Simulation summary

Task: estimate the r2SCAN result for AgAu2 (Immm, No. 71).
Answer: volume 17.4 Å^3/atom

Measurements on Sn (Fd-3m) find a volume of 34.19 Å³/atom (diffraction).
Task: estimate the r²SCAN+rVV10 result for alpha-tin (Fd-3m, No. 227).
Answer: volume 34.8 Å^3/atom

Task: estimate the r2SCAN result for TlCeSe2 (R-3m, No. 166).
Answer: volume 31.7 Å^3/atom

Q: What does HSEsol give for Zn8Ga4NbSb3N16 (P1)?
A: The volume is 12.1 Å^3/atom.

Q: What does r²SCAN+rVV10 give for Ra5Sb4Te3 (C2/m)?
A: The volume is 44.1 Å^3/atom.

Task: estimate the r2SCAN result for Co5Ni2Pt5 (P-1, No. 2).
Answer: volume 12.9 Å^3/atom

Experimentally, TaPt3 (Pmmn) has a volume of 15.39 Å³/atom (diffraction).
Q: What does r2SCAN give for TaPt3 (Pm-3m, No. 221)?
A: The volume is 15.7 Å^3/atom.

When YRh5 (P6/mmm) is measured, the volume is 16.38 Å³/atom (diffraction).
Q: What does r2SCAN give for YRh5 (P6/mmm)?
A: The volume is 16.6 Å^3/atom.

Task: estimate the r²SCAN+rVV10 result for CsTi28B32O8N8 (P-6m2).
Answer: volume 10.1 Å^3/atom

Q: What does r2SCAN give for HfNb4O8 (P63/mmc, No. 194)?
A: The volume is 12.1 Å^3/atom.

Task: estimate the r2SCAN result for Mn3FeZnAl3 (P4mm, No. 99).
Answer: volume 13.6 Å^3/atom

Q: What does r2SCAN give for ordered In0.5Ga0.5P (I-42d, No. 122)?
A: The volume is 22.9 Å^3/atom.

Q: What does r2SCAN give for Sc16Ni15 (Pm, No. 6) (treated as non-magnetic)?
A: The volume is 16.7 Å^3/atom.

Q: What does r²SCAN+rVV10 give for Cr2Ta2O11 (R-3m, No. 166)?
A: The volume is 14.0 Å^3/atom.

Task: estimate the HSE06 result for LiLa2BiO6 (P21/c, No. 14).
Answer: volume 13.7 Å^3/atom

Q: What does r²SCAN+rVV10 give for K2OsO3 (Immm, No. 71)?
A: The volume is 17.0 Å^3/atom.

Task: estimate the r²SCAN+rVV10 result for K3TlTiO2F4 (I4mm, No. 107).
Answer: volume 16.2 Å^3/atom

Task: estimate the r²SCAN+rVV10 result for HfTe3 (hafnium tritelluride) (P21/m, No. 11).
Answer: volume 29.2 Å^3/atom

Q: What does r²SCAN+rVV10 give for AcSCl (F-43m, No. 216)?
A: The volume is 28.9 Å^3/atom.

Q: What does r2SCAN give for RhPtSb2 (P-3m1, No. 164)?
A: The volume is 19.9 Å^3/atom.

When ZrGa2 (Cmmm) is measured, the volume is 17.69 Å³/atom (diffraction).
Task: estimate the r2SCAN result for ZrGa2 (Imma, No. 74).
Answer: volume 17.4 Å^3/atom

Q: What does r2SCAN give for Lu5Pd2Cu2 (I4/mmm, No. 139)?
A: The volume is 20.9 Å^3/atom.

Q: What does r²SCAN+rVV10 give for Ga4Si9P10Te3 (P42/mmc, No. 131)?
A: The volume is 19.3 Å^3/atom.

Task: estimate the r2SCAN result for Li4BaZn (P-6m2, No. 187).
Answer: volume 25.8 Å^3/atom